Simulation summary

WC run on fully lithiated graphite (C₆Li), +3% (0001) biaxial strain (remark: without LO-TO splitting) finished: highest zone-center phonon = 1255 cm⁻¹; vs lab value: unstrained C6Li (P6/mmm): highest zone-centre phonon 1595 cm⁻¹ (Raman)
SevenNet-l3i5 (machine-learned potential) run on Cs₂F₁₂Zn₃Zr [R3̄m, #166], +2.4% (0001) biaxial strain finished: volume = 18.3 Å³ per atom
DFT-r2SCAN run on Al₂Mg₃N₄ [C2/c, #15], -1.2% [100] uniaxial strain finished: hole mass (harmonic mean over directions) = 0.791 m_e
PET-MAD-S 1.6 (machine-learned potential) run on Al₂AsP [P3m1, #156], under uniaxial strain of -3% in the [0001] direction, other dimensions fixed finished: energy relative to the unstrained cell = 9.965 meV/atom, uniaxial stress, positive in tension = -5.049 GPa